Simulation summary

C8H20AuF6N4P (C2/m, No. 12) | HSE06+D3 (remark: doubtful: the k-points may have missed a band edge, or a crossing of bands) | theoretical E_g^dir 4.853 eV
CdZnPbHgS4 (Cm, No. 8) | HSE | theoretical E_g^dir 2.281 eV
SrBaO4 (C2/m, No. 12), at 4 GPa | sX-LDA | theoretical E_g^dir 4.124 eV | median optical excitation energy 11.51 eV
PbB2S4 (I422, No. 97), on the lattice of PbB2Se4 | GGA-PBEsol | theoretical E_g^dir 2.201 eV
BSe (P-3m1, No. 164) | revM11 | theoretical E_g^dir 8.680 eV | median optical excitation energy 12.14 eV
Zn4SSe2Te (Pmm2, No. 25), at 1 GPa | HSE | theoretical E_g^dir 1.811 eV
cristobalite-type GeO2 (P41212, No. 92) | GW (G0W0 from r2SCAN) | theoretical E_g^dir 6.697 eV; vs measured: GeO2 (rutile, P42/mnm): band gap 4.68 eV (10 K, optical absorption)
GaSeBr7 (Pc, No. 7) | rev-vdW-DF2 | theoretical E_g^dir 2.089 eV
rock-salt BaO (Fm-3m, No. 225) | GGA-PBEsol | theoretical E_g^dir 1.883 eV; vs measured: smallest direct gap 3.98 eV (NaCl type, single crystal, 2 K, direct gap at X point)
MgPb2S3 (I4/mmm, No. 139), on the lattice of Pb2CdS3 | HSE | theoretical E_g^dir 1.859 eV
CdAg2SiS3Te (Cm, No. 8) | HSE | theoretical E_g^dir 1.766 eV | directionally averaged hole effective mass (harmonic mean) 0.784 m₀
Al2Rb2Se3S (Pm, No. 6) | AM05 | theoretical E_g^dir 3.013 eV